Calculated properties

monoclinic NaMgCd3InO6 [C2] | r²SCAN | mass density: 6.81 g/cm³ | formation energy ΔE_cp relative to the most competing phases: 44 meV/atom | E_coh per atom: 3.82 eV/atom
triclinic CdGe2O5 [P-1] | r²SCAN | mass density: 6.24 g/cm³ | formation energy ΔE_cp relative to the most competing phases: 7 meV/atom | E_coh per atom: 4.58 eV/atom
tetragonal Ti3Al (trititanium aluminide) [I4/mmm] | r²SCAN | magnetic moment per atom: 0.0 μB/atom
monoclinic W2O3(PO4)2 [P2_1/c] | r2SCAN+U | bulk elastic modulus: 73 GPa
Ca2PbZrO6 [R-3] | r²SCAN | heat of formation: -2.8 eV/atom
orthorhombic Ir8Pt3Hg3CdGa3Al6 [Pmm2] | r²SCAN | magnetic moment per atom: 0.0 μB/atom
monoclinic BiInO4 [P2/c] | HSE | calculated band gap: 1.2 eV
tetragonal CaPbCdF6 [P4/nmm] | r2SCAN+rVV10 | G: 32 GPa | Young's modulus (Y): 86 GPa
trigonal SiC (silicon carbide) [P3m1] | r²SCAN | heat of formation: -0.2 eV/atom; vs expt.: SiC (β, cubic, F-43m): formation enthalpy = -65.3 kJ/mol (298 K)
triclinic Sr16Co7PtMo8O48 [P-1] | r2SCAN+U | heat of formation: -2.5 eV/atom
orthorhombic BeGaAl2GeN5 [Cmc2_1] | a search for surface states (r2SCAN) | calculated total in-gap energy width of surface states: 0.00 eV | calculated extent of occupied surface states into the band gap: 0.00 eV | calculated intrusion of empty surface bands into the bulk gap: 0.00 eV
triclinic LiScHf4Zr15O39 [P1] | r²SCAN | bulk elastic modulus: 190 GPa
LaCu3O4 [Pm-3n], (110) surface | RPBE | RPBE ΔE_ads(*O): 2.26 eV | RPBE ΔE_ads(*Cl): -0.28 eV | difference in energy of adsorption (O minus Cl) at the GGA-RPBE level: 2.54 eV
cubic tin tungstate | r²SCAN | bulk elastic modulus: 19 GPa; vs expt.: bulk modulus = 22.9 GPa (powder, synchrotron XRD in a diamond-anvil cell)
monoclinic Na2LiCuMg2Te4 [C2/m] | HSE | calculated band gap: 2.7 eV
orthorhombic CsLi2AlAs2 [Ibam], (010) slab | r2SCAN+rVV10 | semilocal ionization energy: 1.24 eV | EA (semi-local DFT): -0.54 eV
triclinic Cu3Ta2O8 [P-1] | r2SCAN+U+rVV10 | G: 60 GPa | Young's modulus (Y): 156 GPa
rhombohedral Sc6IrO12 [R-3], neutral O vacancy (VO), O-rich conditions | r²SCAN | defect formation energy: 2.3 eV
orthorhombic TiMoGa2Ge2 [F222] | r²SCAN | heat of formation: -0.3 eV/atom
triclinic Cs4Co2W2N7 [P-1] | HSE | calculated band gap: 1.4 eV
tetragonal MgInSbTe [P4_2/m] | r2SCAN+rVV10 | heat of formation: -0.5 eV/atom
HfMoCo2Si2 [Pmc21] | r2SCAN+rVV10 | mass density: 9.45 g/cm³ | formation energy ΔE_cp relative to the most competing phases: -22 meV/atom | E_coh per atom: 6.04 eV/atom | density of states at the Fermi level: 0.08 per eV per atom
trigonal BeSi2C2 [P3m1] | r²SCAN | magnetic moment per atom: 0.0 μB/atom
triclinic Mg4Fe7V(SO4)8F8 [P-1] | r2SCAN+U | V/N: 12 Å3/atom
monoclinic ordered Sn0.75Ge0.25O2 [P2/m] | r²SCAN | magnetic moment per atom: 0.0 μB/atom
Hf3Au2N2 [Pmmn] | r²SCAN | G: 82 GPa | Young's modulus (Y): 216 GPa
cubic Mg8IrAu7Sn8 [F-43m] | r²SCAN | V/N: 22 Å3/atom
monoclinic Cu3POSe3 [Cm], neutral Cu vacancy (VCu) | r²SCAN | ΔM_tot per vacancy: 0.00 μB
Zr3GeO8 [I-42m], start: r²SCAN | GW (G₀W₀@r2SCAN) | calculated band gap: 6.2 eV
monoclinic Ni2Ge2P [P2_1/m] | r²SCAN | bulk elastic modulus: 129 GPa
monoclinic ZnTiN2 (zinc titanium nitride) [Cc] | r2SCAN+rVV10 | mass density: 4.93 g/cm³ | formation energy ΔE_cp relative to the most competing phases: 34 meV/atom | E_coh per atom: 5.12 eV/atom
anti-Ruddlesden-Popper Ca4Sb2O [I4/mmm] | r2SCAN+rVV10 | magnetic moment per atom: 0.0 μB/atom